Simulation summary

Q: What does r2SCAN+SOC give for C4H7BrAtNS2 (Cc)?
A: The directionally averaged hole effective mass (harmonic mean) is 6.811 m_e.

Task: estimate the PET-OMat-S (machine-learned potential) result for Ba1 O5 Sn2 (C2/m, monoclinic).
Answer: B_0 85 GPa

Task: estimate the r²SCAN result for Mo1 Rh8 Ta1 (Cmmm, orthorhombic) ((001) plane strained biaxially by +1%).
Answer: volume per atom 14 A^3/atom

Task: estimate the GGA-PBEsol result for N2 Sc3 Sn2 Ti1 (P3m1, trigonal).
Answer: electronic density of states near the Fermi level (within about 0.2 eV) 0.385 states/eV per atom, modulus of rigidity (Hill average) 84.43 GPa, Young's modulus (Voigt–Reuss–Hill average) 207.1 GPa, elastic constant C11 241.4 GPa, elastic constant C12 77.86 GPa and elastic constant C13 62.33 GPa

Task: estimate the r²SCAN result for In8P3Sb5 (P3m1).
Answer: crystal density 5.331 g/cm³, mean NN distance 2.689 Å, lattice parameter along the a axis 4.455 Å, lattice parameter c 29.36 Å and average distance from the In site to its 4 nearest neighbors 2.740 Å

Task: estimate the HSE result for Hf1 La3 N2 (I4/mmm, tetragonal).
Answer: calculated bandgap 0.0 eV

Q: What does r²SCAN give for Fe2 Ga1 Ti1 (Fm-3m, cubic) ((001) plane strained biaxially by +0.75%) (remark: doubtful)?
A: The volume per atom is 13 A^3/atom.
In experiments on unstrained Fe2 Ga1 Ti1 (Fm-3m), the volume is 12.54 Å³/atom (diffraction).

Q: What does GGA-PBEsol give for C1 Ca1 Sc2 Sn1 (P4/mmm, tetragonal)?
A: The volume per atom is 20 A^3/atom.

Task: estimate the r²SCAN result for Pd5PbAs (P4/mmm).
Answer: optical reflectance for 589 nm light 62.98 %, n at 589 nm 2.783, optical extinction coefficient at a wavelength of 589 nm 3.970, n at 193 nm 1.557 and optical extinction coefficient at a wavelength of 193 nm 1.738

Task: estimate the PBEsol+DMFT result for Br1 Ca1 O6 Rh1 (P312, trigonal) ((0001) plane strained biaxially by -2.4%).
Answer: long-time d-shell moment in the paramagnet (maximum over sites) 0.041 μB and largest instantaneous d-electron local moment 1.105 μB

Task: estimate the DFT-LDA result for Bi1 Ga1 Ni2 O6 (R3, rhombohedral).
Answer: enthalpy of formation -1.3 eV atom⁻¹

Q: What does HSE give for As1 Li3 O4 (P-43n, cubic) (+3% (001) biaxial strain, out-of-plane dimension fixed)?
A: The calculated bandgap is 5.8 eV.

Task: estimate the r²SCAN result for Mg1 N2 Sn1 (Cm, monoclinic).
Answer: volume per atom 14 A^3/atom

Task: estimate the LDA+SOC result for Al8 Nb1 (I4/mmm, tetragonal).
Answer: electronic density of states near the Fermi level (within about 0.2 eV) 0.578 states/eV per atom

Q: What does GGA-PBEsol give for Mn1 Na1 O2 (P-1, triclinic)?
A: The modulus of rigidity (Hill average) is 61.02 GPa, the Young's modulus (Voigt–Reuss–Hill average) is 151.2 GPa, the largest atomic spin magnetic moment is 3.462 μB, the ν_VRH is 0.239, the isotropic aggregate V_P is 6.452 km/s and the S-wave velocity of the polycrystalline material is 3.781 km/s.
Experiment gives it an ordered moment of 2.92 μB (for Mn, neutron powder diffraction).

Q: What does GGA-PBEsol give for Fe3 Mo2 Ni4 (C2/m, monoclinic)?
A: The volume per atom is 11 A^3/atom.

Q: What does WC give for Ba1 O3 Rh1 (P6_3/mmc, hexagonal)?
A: The enthalpy of formation is -1.7 eV atom⁻¹.

Q: What does GGA-PBEsol give for Al4 Co5 Cu1 (P4/mmm, tetragonal) (remark: without LO-TO splitting)?
A: The top zone-centre optical mode is 415 cm^-1.

Q: What does r²SCAN give for Au1 Ge3 Sc2 (P3m1, trigonal)?
A: The electronic density of states near the Fermi level (within about 0.2 eV) is 0.466 states/eV per atom.

Q: What does GGA-PBEsol give for Ga2 Ni12 Ta1 W1 (I4/mmm, tetragonal)?
A: The electronic density of states near the Fermi level (within about 0.4 eV) is 0.550 states/eV per atom.

Task: estimate the GGA-PBEsol result for Au1 Ni1 Si2 Zr1 (I-4m2, tetragonal) (in the unit cell of ZrNiCuSi2).
Answer: elastic constant C33 411.4 GPa, elastic constant C44 98.52 GPa, ν_VRH 0.348, isotropic aggregate V_P 6.201 km/s, S-wave velocity of the polycrystalline material 2.990 km/s and Debye temperature derived from elastic moduli 418.5 K

Task: estimate the HSE result for Ag1 I4 Ni1 (C2, monoclinic).
Answer: calculated bandgap 0.8 eV

Q: What does rev-vdW-DF2 give for Nb3MoSe2Te6 (P3m1)?
A: The electronic density of states near the Fermi level (within about 0.4 eV) is 0.684 states/eV per atom.

Task: estimate the MS-B86bl result for C7H6N2S8 (C2, monoclinic) (remark: doubtful: a missing or small moment may come from starting with too little spin, or none).
Answer: electronic density of states near the Fermi level (within about 0.4 eV) 0.118 states/eV per atom